Within rVV10, H3PO4 (phosphoric acid) (#14) is found to have a volume per atom of 10 Å^3/atom. When it is measured, the volume is 10.02 Å³/atom (diffraction). Within revPBE, CuAu-I-type platinum manganese is found to have an E_form of -0.5 eV atom⁻¹. AuBe5-type ZrNi5 was studied in vdW-DF3-opt2, where its longitudinal sound velocity equals 6.05 km s⁻¹, its shear wave velocity equals 3.23 km s⁻¹ and its TD equals 465 K. Experimentally, it has a Debye temperature of 485 K (AuBe5 type). Within vdW-DF-cx, α-Bi2O3 (P21/c) is found to have a volume per atom of 16 Å^3/atom. When Bi2O3 (P21/c) is measured, the volume is 16.47 Å³/atom (diffraction). monoclinic gallium(III) sulfide was studied in r2SCANh, where its a-axis lattice constant equals 11.245 Å, its cell parameter along the b axis equals 6.453 Å, its cell parameter along the c axis equals 7.053 Å and its β equals 121.11 deg. Measurements on it find a = 11.127, b = 6.412, c = 7.038 Å (monoclinic alpha'-Ga2S3, 300 K, powder XRD, on the paper's own axes). Within vdW-DF3-opt2, perovskite sodium manganese trifluoride is found to have an a-axis lattice constant of 5.754 Å, a cell parameter along the b axis of 7.972 Å and a cell parameter along the c axis of 5.504 Å. In experiments on it, a = 5.747, b = 8.004, c = 5.548 Å (diffraction, on the paper's own axes). Within PBE0, BaHo2CuO5 (Pnma) is found to have an a-axis lattice constant of 12.095 Å, a cell parameter along the b axis of 5.628 Å and a cell parameter along the c axis of 7.118 Å. Measurements on it find a = 12.182, b = 5.663, c = 7.134 Å (diffraction, on the paper's own axes). LuNi2B2C (lutetium nickel borocarbide) (#139) was studied in rVV10, where its a-axis lattice constant equals 3.494 Å and its cell parameter along the c axis equals 10.570 Å. In experiments on it, a = 3.464, c = 10.631 Å (diffraction). Mg48Si34O85(OH)62 (Pm) was studied in DFT-PBE, where its volume per atom equals 10 Å^3/atom. AlI3 (P21/c) was studied in RPBE (remark: it relaxed far from the starting structure), where its a-axis lattice constant equals 11.037 Å, its cell parameter along the b axis equals 7.804 Å, its cell parameter along the c axis equals 14.382 Å and its β equals 110.28 deg. CaAlSiN3 (CASN) (#9) was studied in SCAN, where its E_form equals -1.5 eV atom⁻¹. CuSCN (copper(I) thiocyanate) (#61) was studied in MS2, where its a-axis lattice constant equals 6.586 Å, its cell parameter along the b axis equals 10.950 Å and its cell parameter along the c axis equals 7.192 Å. As measured, it has a = 6.662, b = 10.994, c = 7.224 Å (diffraction, on the paper's own axes). calcite-type gallium borate was studied in DFT-r2SCAN, where its a-axis lattice constant equals 4.572 Å and its cell parameter along the c axis equals 14.198 Å. Experimentally, it has a = 4.566, c = 14.176 Å (100 K, diffraction). Within HSE06, corrected for spin-orbit coupling, U3Si (triuranium silicide) (#140) is found to have an E_form of -0.4 eV atom⁻¹. In the lab, it shows a formation enthalpy of -22 kcal/mol (298 K). Within r2SCAN0, ZrSe3 (zirconium triselenide) (#11) (using the r2SCAN-rVV10 relaxed structure) is found to have a computed minimum vertical gap between the valence and conduction bands of 2.20 eV. K3SbS4 (potassium thioantimonate) (#36) was studied in PBE0, where its computed energy band gap equals 4.2 eV.